Simulation summary

## Co₂Ge₂STe₃ (R3m)
DFT-LDA results
remark: doubtful: it includes the strain energy of another functional's geometry
energy of formation: 0.0 eV/atom

## Zn₂SiTe₄ (I4̄2m)
r2SCAN meta-GGA results
static permittivity: 10

## Cu3Ni3Sn2 (Fmmm), -1.5% biaxial strain in the (100) plane
optB88-vdW results
density of states within about 0.2 eV of the Fermi level: 0.530 states/eV per atom

## Rb₂BaCd₂O₄ (C2/m)
OFR2 results
volume: 21 Å³/atom

## TaPt₂ (Immm)
HSE06 hybrid DFT results
lowest optical phonon at the zone centre (negative if imaginary): 110.5 cm⁻¹

## BaSrPF (P4/nmm)
GGA-PBEsol results
lowest optical phonon at the zone centre (negative if imaginary): 30.71 cm⁻¹
mean electronic relative permittivity: 6.253
long-wavelength refractive index (mean over directions): 2.501

## BaGa₂Se₄ (I4/m)
GGA-PBEsol results
lowest optical phonon at the zone centre (negative if imaginary): -55.01 cm⁻¹

## lead diselenide (Pa3̄)
HISS results
lowest optical phonon at the zone centre (negative if imaginary): 13.81 cm⁻¹

## ZrTiV2S8 (C2/m)
r2SCAN meta-GGA results
remark: doubtful: it includes the strain energy of another functional's geometry
energy of formation: -1.3 eV/atom

## HfV₂C₂ (R3̄m)
PET-MAD-S 1.6 (machine-learned potential) results
elastic constant C44: 68.88 GPa
Poisson's ratio (Hill average): 0.251
longitudinal speed of sound in a polycrystal: 6.281 km/s
transverse speed of sound in a polycrystal: 3.620 km/s
elastic Debye temperature: 529.9 K

## Mg₂CdZnTe₄ (Amm2)
DD-RSH-CAM results
calculated smallest direct gap: 2.731 eV

## WNbMo₄ (P3̄m1)
SCAN+rVV10 results
volume: 16 Å³/atom

## FrInSe₂ (R3̄m)
r2SCAN+D3(BJ)-ATM results
energy of formation: -1.0 eV/atom

## LaZnAl (P4/nmm)
GGA-PBEsol results
volume: 22 Å³/atom

## ScSeCl (Pmmn)
LC-ωPBE results
calculated band gap: 7.0 eV

## Cu3O (P-31m)
GGA-PBEsol results
lowest optical phonon at the zone centre (negative if imaginary): 105.2 cm⁻¹

## dicobalt silicide (Fm3̄m)
PBEsol+DMFT results
largest lasting moment of a d shell in the paramagnet: 0.261 μB
largest instantaneous moment of a d shell: 1.380 μB
mass enhancement of the quasiparticles: 1.519

## Ba₂GaSbO₆ (Fm3̄m)
B3PW91 results
calculated band gap: 2.3 eV

## TiZrTa₂Ge₂ (I4mm)
GGA-PBEsol results
elastic constant C33: 319.6 GPa
elastic constant C44: 66.88 GPa
Poisson's ratio (Hill average): 0.342

## CuAl2-type AgIn₂, at 1 GPa
PET-MAD-S 1.6 (machine-learned potential) results
volume: 22 Å³/atom
expt.: AgIn2 (I4/mcm) at ambient pressure: volume = 22.17 Å³/atom (diffraction)

## ScCu₂YO₄ (P3̄m1)
DFT-LDA results
mean electron mass: 0.85 m_e

## Tl₂ThSnS₄ (P2/m)
MGGAC results
remark: doubtful
hole mass (harmonic mean over directions): 0.349 m_e

## BaZnO2 (P3121)
r2SCAN meta-GGA results
lowest optical phonon at the zone centre (negative if imaginary): 75.96 cm⁻¹
mean lattice thermal conductivity at 300 K: 2.835 W/(m K)
lattice thermal conductivity across the c axis at 300 K: 2.677 W/(m K)
lattice thermal conductivity along the c axis at 300 K: 3.152 W/(m K)
mean lattice thermal conductivity at 300 K with a single isotope of each element: 2.844 W/(m K)

## SrTaNO2 (P4mm)
r2SCAN meta-GGA results
volume: 13 Å³/atom

## Fr₂CsH₃ (I4/mmm)
r2SCAN meta-GGA results
mean electron mass: 0.42 m_e

## Sn2Ge4SeTe5 (P3m1)
HSE06 hybrid DFT results
calculated band gap: 0.6 eV

## Nb₄Co (I4/m)
r2SCAN meta-GGA results
remark: without LO-TO splitting
top optical phonon: 257 cm-1

## K₃TaSeTe₃ (R3m), +2.4% uniaxial strain along [1-100], other dimensions held
HSE06 hybrid DFT results
remark: without LO-TO splitting
top optical phonon: 286 cm-1

## LuGdO₄ (Cm)
r2SCAN meta-GGA results
energy of formation: -3.2 eV/atom

## Mg₃HgSe₂Te₂ (R3m)
HSE06 hybrid DFT results
density: 4.693 g/cm³
mean distance to the nearest neighbour: 2.662 Å
lattice constant a: 4.420 Å
lattice constant c: 43.08 Å
mean distance from the Hg site to its 4 nearest neighbours: 2.791 Å

## Hf2WAu (P4/mmm)
vdW-DF3-opt2 results
density of states within about 0.2 eV of the Fermi level: 0.760 states/eV per atom
mean Fermi velocity: 4.349 10⁵ m/s
shear modulus (Hill average): 57.00 GPa
Young's modulus (Hill average): 153.6 GPa
elastic constant C11: 243.8 GPa
elastic constant C12: 147.0 GPa

## Mg2IrAl3 (R-3m)
r2SCAN meta-GGA results
density of states within about 0.2 eV of the Fermi level: 0.322 states/eV per atom
Drude plasma energy (mean over directions): 4.693 eV
Drude plasma energy (in the basal plane): 4.609 eV
Drude plasma energy (along c): 4.857 eV
resistivity times mean free path, ρλ (mean over directions): 16.24 10⁻¹⁶ Ω m²
resistivity times mean free path, ρλ (in the basal plane): 16.70 10⁻¹⁶ Ω m²